First-principles data

With rVV10, we obtain for W3MoSe8 in Imm2 (+1.5% uniaxial strain along [001]) a distance from W to its farthest first-shell neighbor of 2.586 Å and a mean strain normal to the load axis of -0.299 %.

With GGA-PBE, we obtain for CuPt-ordered GaAlAs2 (-1.5% strain applied along the [0001] axis) a mh* (harmonic average over directions) of 0.147 m_e, an elastic strain energy of 2.028 meV/atom and a σ_uniaxial (tensile > 0) of -1.840 GPa.

With DFT-LDA, we obtain for zinc-blende CdTe in F-43m a theoretical minimum vertical band gap of 0.680 eV. In the lab, it shows a band gap of 1.4 eV (p-type electrode).

Calculations on Sc in R-3m (+2% biaxial strain in the (0001) plane, other dimensions held) with r²SCAN yield a theoretical E_gap of 0.00 eV. Experiment gives unstrained Sc (phase not stated) a band gap of 0 eV (metallic, no gap).

With GGA-PBEsol, we obtain for tetragonal TlInI2 in P4/mmm an average volume per atom of 34.8 Å3/atom.

Calculations on trigonal TaNbCN in P3m1 ((10-10) in-plane biaxial strain of -2.4%) with PET-MAD-S 1.6 (machine-learned potential) yield a softest optical mode frequency at q = 0 (negative if unstable) of 108.2 cm^-1.

Calculations on tetragonal SrTiO3 in P4/mbm with GGA-PBE yield an average volume per atom of 12.2 Å3/atom. Experiment gives SrTiO3 (Pm-3m) a volume of 11.85 Å³/atom (diffraction).

With RPBE, we obtain for cubic PdAg2Sn in Fm-3m a mean density of states in a window of roughly ±0.2 eV centred on EF of 0.363 states/eV per atom and an avg. Fermi velocity vF of 8.841 10⁵ m/s.

With GGA-PBEsol, we obtain for orthorhombic NaLiMg2F6 in Amm2 (pressurized to 2.5 GPa) a CBM effective mass of 0.57 m_e.

With CHGNet 0.3.0 (machine-learned potential), we obtain for Al in Fm-3m a shear modulus (VRH average) of 9.35 GPa, a Young's modulus E in the Hill approximation of 26.43 GPa, an elastic stiffness c11 of 60.32 GPa, an elastic stiffness c12 of 46.44 GPa, an elastic stiffness c44 of 11.41 GPa and a Hill-averaged Poisson ratio of 0.414. Experimentally, Al (Fm-3m) has a shear modulus of 26 GPa (fcc), a Young's modulus of 69 GPa (wire), a C11 of 107 GPa (face-centred cubic, literature experiment), a C12 of 61.3 GPa (cubic, single crystal, 298 K), a C44 of 28.34 GPa (single crystal, 300 K) and a Poisson's ratio of 0.35 (polycrystal, 295 K).

With GGA-PBEsol, we obtain for orthorhombic Sn4Ge3C3 in Imm2 an average volume per atom of 20.2 Å3/atom.

With revPBE, we obtain for ScNbSn4 in F222 a mean density of states in a window of roughly ±0.2 eV centred on EF of 0.459 states/eV per atom.

With GGA-PBE, we obtain for monoclinic Zr4Co2Cd5 in P2/m a theoretical band gap on the k-point mesh, which may exceed the true gap (0 if below 0.1 eV) of 0.00 eV.

Calculations on a sheet of RbF (on the lattice of CsF) with GGA-PBEsol yield a VBM depth below vacuum of 5.75 eV.

Calculations on cubic ThSn3 in Pm-3m (at the lattice parameters of ThRh3) with r²SCAN (remark: without LO-TO splitting) yield a highest phonon wavenumber at q = 0 (without LO–TO splitting) of 290 cm^-1.

With GGA-PBEsol, we obtain for orthorhombic SrPbTi2O6 in Pmm2 a θD from elastic constants of 472.2 K.